Crystal; Space group; Theory; Theoretical band gap [eV]; observed
MnC6H2O4N2·2H2O; No. 2; r2SCAN; 0.73; -
rubidium arsenide (Rb2As3); No. 69; HSE06; 0.96; -
cesium copper zirconium sulfide (CsCuZrS3); No. 63; HSE06; 1.52; band gap 1.42 eV (diffuse reflectance)
LaCO; No. 12; HSE06; 4.49; -
Fe5Co6Ge; Immm; r2SCAN; 0.00; -
hafnium telluride (HfTe); No. 187; r2SCAN; 0.00; -
barium lutetium oxide (Ba3Lu2O6); No. 138; HSE06; 3.88; -
Ge(TeO3)2; No. 14; HSE06; 5.50; -